Simulation summary

Cu2HfSe3 (C2/m) was studied in HSE06, where its length of lattice vector a equals 19.23 angstrom, its b equals 3.874 angstrom, its lattice constant c equals 6.890 angstrom, its D_calc equals 7.060 g/cm³, its mean nearest-neighbour (NN) spacing equals 2.444 angstrom and its conventional-cell β equals 95.94 °. A nickel-on-chromium substitution (NiCr) in C11b AlCr2 (1 in 18) was studied in r²SCAN, where its length of lattice vector a equals 2.911 angstrom, its lattice constant c equals 8.697 angstrom, its average of the 4 shortest interatomic distances from the doping site equals 2.468 angstrom and its relative change in mean atomic volume equals -0.554 %. A gallium-on-germanium substitution (GaGe) in FeRuSrGe2 (I-4m2) (10% Ga) was studied in PBEsol, where its length of lattice vector a equals 4.076 angstrom, its lattice constant c equals 10.87 angstrom, its average of the 4 shortest interatomic distances from the doping site equals 2.451 angstrom and its relative change in mean atomic volume equals 0.162 %. Experimentally, MoS2 (R3m) has a = 3.16, c = 18.45 Å (rhombohedral) and a density of 5.0098 g/cm³ (3R, single crystal). Within r2SCAN+rVV10, 3R-MoS2 (R3m) is found to have a length of lattice vector a of 3.177 angstrom, a lattice constant c of 18.54 angstrom, a D_calc of 4.922 g/cm³, a mean nearest-neighbour (NN) spacing of 2.404 angstrom and an average distance between S and its 3 nearest neighbours of 2.404 angstrom. Within r2SCAN+D3(BJ), Zr2HfSe3Te3 (P3m1) is found to have a length of lattice vector a of 3.856 angstrom and a lattice constant c of 19.57 angstrom. In the lab, Mo2Zn3O9 (P21/m) shows a = 7.757, b = 7.132, c = 8.37 Å (diffraction, on the paper's own axes). Within r²SCAN, Mo2Zn3O9 (P2_1/m) is found to have a length of lattice vector a of 7.765 angstrom, a b of 7.114 angstrom, a lattice constant c of 8.377 angstrom and a conventional-cell β of 117.4 °. Within r²SCAN, WHfC (P31m) is found to have a length of lattice vector a of 5.403 angstrom and a lattice constant c of 4.965 angstrom. A sulfur-on-arsenic substitution (SAs) (site 2 of 3) in Ga7P4As3 (Cm) (1 in 9) was studied in r²SCAN, where its length of lattice vector a equals 6.801 angstrom, its b equals 3.934 angstrom, its lattice constant c equals 22.47 angstrom, its average of the 4 shortest interatomic distances from the doping site equals 2.448 angstrom and its relative change in mean atomic volume equals 0.399 %. Within r2SCAN+D3(BJ), an arsenic-on-selenium substitution (AsSe) (site 1 of 4) in HfSeTe (P3m1) (1 in 16) is found to have a length of lattice vector a of 3.854 angstrom, a lattice constant c of 25.77 angstrom, an average of the 3 shortest interatomic distances from the doping site of 2.652 angstrom and a relative change in mean atomic volume of -1.194 %. A 2D sheet of SnZr4Se10 was studied in r²SCAN, where its length of lattice vector a equals 3.812 angstrom, its b equals 33.19 angstrom and its thickness d from the bottommost to the topmost atom equals 3.474 angstrom. In2Se5 (C2/m) was studied in r2SCAN+D3(BJ), where its length of lattice vector a equals 12.70 angstrom, its b equals 3.936 angstrom, its lattice constant c equals 9.216 angstrom, its D_calc equals 5.418 g/cm³, its mean nearest-neighbour (NN) spacing equals 2.581 angstrom and its conventional-cell β equals 123.8 °. Bi substituting for Hf in HfTi4N5 (I4/mmm) (1 in 5) was studied in r²SCAN, where its length of lattice vector a equals 3.071 angstrom, its lattice constant c equals 21.67 angstrom, its average of the 6 shortest interatomic distances from the doping site equals 2.302 angstrom and its relative change in mean atomic volume equals 2.217 %. In experiments on Al2Pd2La (P4/nmm), a = 4.439, c = 9.915 Å (tetragonal CaBe2Ge2 type, powder X-ray diffraction). Within r²SCAN, Al2Pd2La (P4/nmm) is found to have a length of lattice vector a of 4.437 angstrom and a lattice constant c of 10.02 angstrom. PdPt3Ca2Si4 (C222) was studied in r²SCAN, where its length of lattice vector a equals 5.908 angstrom, its b equals 5.926 angstrom and its lattice constant c equals 9.919 angstrom. Within r²SCAN, Ag substituting for Ni (next to 6 Al and 7 Ni) in Ni5Al3 (Cmmm) (1 in 20) is found to have a length of lattice vector a of 6.642 angstrom, a b of 7.451 angstrom, a lattice constant c of 3.746 angstrom, an average of the 13 shortest interatomic distances from the doping site of 2.647 angstrom and a relative change in mean atomic volume of 2.176 %. Within r²SCAN, Mn substituting for Cd in chalcopyrite CdSnAs2 (I-42d) (1 in 8) is found to have a length of lattice vector a of 6.132 angstrom, a lattice constant c of 11.97 angstrom, an average of the 4 shortest interatomic distances from the doping site of 2.561 angstrom and a relative change in mean atomic volume of -0.877 %.